First-principles data

Mg3CuS4 (P-6m2) | SevenNet-l3i5 (machine-learned potential) | second-order elastic constant C44 23.19 GPa
Mn2AsPO6, freestanding sheet | HSE03 (remark: not the ground state) | calculated bandgap 3.02 eV
NbSiC2 (P3m1) | PET-OMat-S (machine-learned potential) | V/N 12.5 Å3/atom
CsNbWO6 (Imma), +4.5% biaxial strain in the (100) plane, other dimensions held | DFT (PBEsol) | mean nearest-neighbour distance 2.118 Å | minimum distance from Cs to its nearest neighbors 3.411 Å | longest center-to-vertex distance in the Cs coordination polyhedron 3.918 Å
GaSc4B2N7 (Cm) | DFT (PBE) | formation energy per atom -1.05 eV per atom
TaBiSr2O6 (Pmm2) | rev-vdW-DF2 (remark: doubtful) | effective mass of electrons 2.95 m_0
Al7Ag (R-3m) | PET-OMat-S (machine-learned potential) | second-order elastic constant C44 27.86 GPa | νH 0.340 | polycrystalline longitudinal sound velocity 5.475 km/s | polycrystalline shear wave velocity 2.699 km/s | elastic-constant Debye temperature TD 353.9 K
ordered Ge0.125Si0.875 (Pm) | PET-OMAD-S (machine-learned potential) | bulk modulus B0 83 GPa
NaLaZr2O6 (Amm2) | DFT (PBEsol) | lowest optical phonon frequency at Γ (imaginary shown as negative) -64.94 cm⁻¹
CrW3N4 (C2/m), at p = 10 GPa | DFT (PBEsol) | V/N 9.3 Å3/atom
Ni3PtGeSi3 (Pm), +1.6% biaxial strain parallel to (001) | DFT (PBE) | V/N 13.6 Å3/atom
CoMg3Cs4F12 (R-3m) | PBE+U | magnetization M 0.15 Bohr magnetons per atom
Cu4Mg3O7 (R3m) | MACE-MPA-0 (machine-learned potential) | second-order elastic constant C44 16.11 GPa | νH 0.407 | polycrystalline longitudinal sound velocity 5.927 km/s | polycrystalline shear wave velocity 2.351 km/s | elastic-constant Debye temperature TD 347.0 K
Se (Pbam) | MACE-MPA-0 (machine-learned potential) (remark: doubtful: it includes the strain energy of another functional's geometry) | relative energy vs. the P3121 polymorph 84.96 meV atom⁻¹
SbVTe4, freestanding sheet | DFT (PBEsol) | magnetization M 0.16 Bohr magnetons per atom
ordered In1.5Ga0.5O3 (R3), -1.6% biaxial strain parallel to (0001) | DFT (PBE) | V/N 12.2 Å3/atom
Ga2InP2As (Imm2) | DFT (PBEsol) | calculated direct band gap 0.670 eV
BaCd2P2 (P-3m1), +1.6% biaxial strain in the (0001) plane | DFT-LDA | directionally averaged hole effective mass (harmonic mean) 0.166 m_0 | strain energy 4.734 meV atom⁻¹ | direction-averaged in-plane stress σip (positive for tension) 2.003 GPa
In4AuNi6Pd (Pmm2), +1.6% (001) biaxial strain, out-of-plane dimension fixed | DFT (PBE) | electronic DOS in a window of about ±0.4 eV centered on the Fermi energy 0.786 states/eV per atom | strain energy 6.465 meV atom⁻¹ | direction-averaged in-plane stress σip (positive for tension) 3.570 GPa
InSc4YN6 (Cm) | DFT (PBEsol) | directionally averaged hole effective mass (harmonic mean) 0.404 m_0
MnP-type PdSi (Pnma) | DFT (PBEsol) | V/N 14.5 Å3/atom; vs lab value: volume 14.51 Å³/atom (diffraction)
Pt3Sc (Pm-3m), at the lattice parameters of GdPt3 | DFT (r2SCAN) | electronic DOS in a window of about ±0.2 eV centered on the Fermi energy 0.768 states/eV per atom | ⟨vF⟩ 3.758 10⁵ m/s
GeBiSbTe4 (R-3m), at p = 2 GPa | r2SCAN+rVV10 | calculated bandgap 0.30 eV; vs lab value: GeBiSbTe4 (trigonal, R-3m) at ambient pressure: band gap 0.2 eV
In2Ni3Ag3Sb2 (Pmm2) | DFT (PBEsol) | D_calc 8.620 g/cm3 | mean nearest-neighbour distance 2.591 Å | cell length a 4.152 Å | cell length b 5.469 Å | unit cell dimension c 8.253 Å | average distance from the Ag site to its 11 nearest neighbors 2.955 Å